| Crystal | Space group | System | Method | Average volume per atom [Å³ per atom] | lab value |
|---|---|---|---|---|---|
| orthorhombic TiCoSi | Pnma, No. 62 | under an applied pressure of 4 GPa | PET-MAD-S 1.6 (machine-learned potential) | 13 | - |
| tetragonal Cs₂KYBr₆ | P4/mmm, No. 123 | P4/mmm ordering, 33% unlike pairs | r2SCAN | 41 | - |
| orthorhombic Na₂MgCl₂Br₂ | Cmmm, No. 65 | - | HSE06 | 26 | - |
| PbGe3C | Imm2 | - | r2SCAN | 20 | - |
| monoclinic Ag₂Au₆GaSb | C2, No. 5 | - | PET-OMAD-S (machine-learned potential) | 18 | - |
| orthorhombic B₃N₂P | Fmm2, No. 42 | under an applied pressure of 2 GPa | r2SCAN+D3(BJ) | 11 | - |
| orthorhombic HfS₂ | Pca2₁, No. 29 | - | PBEsol | 19 | - |
| trigonal YScGa₂O₆ | P3̄, No. 147 | - | r2SCAN | 12 | - |
| A15 Ta3Au | Pm-3n | - | OFR2 | 17 | volume = 17.78 Å³/atom (diffraction) |
| tetragonal Hf₅IrIn₄ | P4/mmm, No. 123 | - | r2SCAN | 20 | - |
| scheelite-type SrMoO₄ | - | - | r2SCAN | 15 | volume = 14.55 Å³/atom (diffraction) |
| Ti2WCN2 | I4mm | at 8 GPa | HSE06 | 10 | - |